* MnTe (Fm3̄m, no. 225): PBEsol (remark: not the ground state) calculated electronic band gap 0.0 eV [experiment: MnTe (P63/mmc): band gap 1.3 eV (roughly, an indirect gap, at liquid-helium temperature, on a bulk sample)]
* CNNbTi (P4/mmm, no. 123): PET-MAD-S 1.6 (machine-learned potential) incompressibility 253 GPa
* Co₇Ge₆Hf₄ (Im3̄m, no. 229), zinc atom occupying a cobalt lattice site (Zn_Co) (6-fold site), 1 in 14: SevenNet-0 (machine-learned potential) substitution energy E_sub 0.4 eV
* Fe₂Si₂Y (I4/mmm, no. 139), (100)-oriented surface, 9.8 Å film: SevenNet-0 (machine-learned potential) specific surface energy 1.8 J/m^2
* Ga4AlP2As3 (R3m), (11-20) surface, 7.8 Å film: HSE06 calculated electronic band gap 1.7 eV
* C (R3̄m, no. 166): LDA mean atomic volume 9 Å3/atom [experiment: C (Fd-3m): volume 5.67 Å³/atom (293 K, diffraction)]
* CdHg2ZnTe4 (Pmm2): PBE lattice constant a 4.600 angstrom, b 9.239 angstrom, unit-cell parameter c 6.547 angstrom
* Al₂NbRu₄Ti (R3̄m, no. 166), neutral titanium vacancy (V_Ti), 32-atom cell, from the pure elements: PBE (remark: doubtful: it includes the strain energy of another functional's geometry) E_f 4.8 eV
* rock-salt HfC (Fm-3m), (110) surface, 13.0 Å film: PBE WF 3.6 eV [experiment: HfC (Fm-3m): work function 3.4 eV]
* Co₄NiPdS₈ (F4̄3m, no. 216): LDA mean atomic volume 14 Å3/atom
* Se₂Ti, scandium atom occupying a titanium lattice site (Sc_Ti) in a sheet, 25% Sc: PBEsol (remark: doubtful) WF 5.8 eV
* orthorhombic Cu₂GeSe₃ (Imm2, no. 44), (100)-oriented surface, 4.0 Å film: PBEsol average nearest-neighbor distance ⟨d_NN⟩ 2.317 angstrom, film thickness (nucleus to nucleus) 2.568 angstrom, shortest interatomic distance 2.309 angstrom
* layered LiO₂Ti, chlorine atom occupying an oxygen lattice site (Cl_O), 1 in 14: LDA electronic DOS in a window of about ±0.4 eV centered on the Fermi energy 0.380 states/eV per atom
* C₂SiW (P6₃mc, no. 186), bismuth atom occupying a silicon lattice site (Bi_Si), 25% Bi: PBE electronic DOS in a window of about ±0.4 eV centered on the Fermi energy 0.332 states/eV per atom
* Se₈Sn₃Ti (P2/m, no. 10), ultrathin sheet, 1 layer: PBE+D3(BJ) (remark: doubtful) WF 5.9 eV
* Hf₂I₃P₃ (Pm, no. 6): PBE+D3(BJ) mean atomic volume 25 Å3/atom